Computed values

DFT (LDA) predicts that NaMnCl3 (R-3) (+3% biaxial strain in the (11-20) plane, other dimensions held) has a maximum spin magnetic moment on a single atom of 4.623 μ_B.
Experimentally, unstrained Ni2SiO4 (Pnma) has an ordered moment of 2.03 μB (for Ni, 2 K, neutron powder diffraction). TASK gives Ni2SiO4 spinel (ε_biax = +3% in the (111) plane, all other strains zero) a maximum spin magnetic moment on a single atom of 1.700 μ_B.